According to WC, bcc vanadium has an elastic constant C44 of 19.32 GPa, a νH of 0.420, a polycrystalline longitudinal elastic wave velocity vl of 6.092 km s⁻¹, an aggregate shear-wave velocity VS of 2.258 km s⁻¹ and an elastic-constant Debye temperature TD of 324.7 K. Experiment gives it a C44 of 43.36 GPa (298 K, ultrasonic pulse superposition), a Poisson's ratio of 0.361 (bcc, polycrystal), a longitudinal speed of sound of 6023 m/s (293 K), a transverse speed of sound of 2774 m/s (293 K) and a Debye temperature of 383 K (A2).
At the PBE level, L12 Ni3Fe (Pm-3m) shows an elastic constant C44 of 132.9 GPa, a highest spin magnetic moment among all atomic sites of 2.899 μB, a νH of 0.288, a polycrystalline longitudinal elastic wave velocity vl of 6.113 km s⁻¹, an aggregate shear-wave velocity VS of 3.336 km s⁻¹ and an elastic-constant Debye temperature TD of 496.5 K. Measurements on Ni3Fe (Pm-3m) find a C44 of 123 GPa (rectangular parallelepiped resonance) and an ordered moment of 2.97 μB (Cu3Au type (L1_2), for Fe, 298 K, neutron diffraction and magnetization). Measurements on Ni3Fe (phase not stated) find a Debye temperature of 400 K (calorimetric, approximate value, specific heat).
At the PET-OMat-S (machine-learned potential) level, RuCo4Si10 (R-3m) shows an elastic constant C44 of 70.58 GPa, a νH of 0.325, a polycrystalline longitudinal elastic wave velocity vl of 6.941 km s⁻¹, an aggregate shear-wave velocity VS of 3.531 km s⁻¹ and an elastic-constant Debye temperature TD of 497.2 K.
At the PET-OMat-S (machine-learned potential) level, RhNi2 (P-3m1) shows an elastic constant C44 of 96.63 GPa, a νH of 0.283, a polycrystalline longitudinal elastic wave velocity vl of 5.930 km s⁻¹, an aggregate shear-wave velocity VS of 3.263 km s⁻¹ and an elastic-constant Debye temperature TD of 471.4 K.
According to MACE-MPA-0 (machine-learned potential), MgHg4S5 (I-4m2) (on the lattice of CdHg4S5) has an elastic constant C44 of 25.15 GPa, a νH of 0.332, a polycrystalline longitudinal elastic wave velocity vl of 3.284 km s⁻¹, an aggregate shear-wave velocity VS of 1.646 km s⁻¹ and an elastic-constant Debye temperature TD of 183.3 K.
According to PET-MAD-S 1.6 (machine-learned potential), Zr10AlGaSi6 (P-31m) has an elastic constant C44 of 70.15 GPa, a νH of 0.238, a polycrystalline longitudinal elastic wave velocity vl of 6.133 km s⁻¹, an aggregate shear-wave velocity VS of 3.594 km s⁻¹ and an elastic-constant Debye temperature TD of 448.4 K.
At the PET-OMat-S (machine-learned potential) level, Hg2STe (P-4m2) (on the lattice of Cd2STe) shows an elastic constant C44 of 10.23 GPa, a νH of 0.396, a polycrystalline longitudinal elastic wave velocity vl of 2.793 km s⁻¹, an aggregate shear-wave velocity VS of 1.158 km s⁻¹ and an elastic-constant Debye temperature TD of 124.2 K.
At the PBE level, Ca3Ag3P2As (P-6) (remark: doubtful) shows an elastic constant C44 of 40.59 GPa, a νH of 0.250, a polycrystalline longitudinal elastic wave velocity vl of 4.772 km s⁻¹, an aggregate shear-wave velocity VS of 2.755 km s⁻¹ and an elastic-constant Debye temperature TD of 331.5 K.
At the PET-MAD-S 1.6+D3(BJ) (machine-learned potential) level, BiSbTe3 (R3m) shows an elastic constant C44 of 19.64 GPa.
At the PET-OMAD-S (machine-learned potential) level, La2Hg (P6_3/mmc) (remark: doubtful: it relaxed to a cell whose proportions differ from the given one's by over 8%) shows an elastic constant C44 of 1.40 GPa and a νH of 0.449.
According to EAM (force field), Mg3PdCo8 (P-4m2) has an elastic constant C44 of 57.04 GPa.
At the PBE level, TlGaPAs (R3m) shows an elastic constant C44 of 27.01 GPa.